Computed values

Q: What does hybrid DFT (HSE06) give for SrCu2SiS4 (I-42m) ((001) biaxial strain, ε = +2.4%)?
A: The computed electronic band gap is 2.3 eV.
Experiment gives unstrained SrCu2SiS4 (P3121) a band gap of 3.04 eV (powder, 295 K, diffuse reflectance).

Q: What does MN15 give for TiCoCuSn (F-43m)?
A: The computed Eg (direct) is 2.761 eV.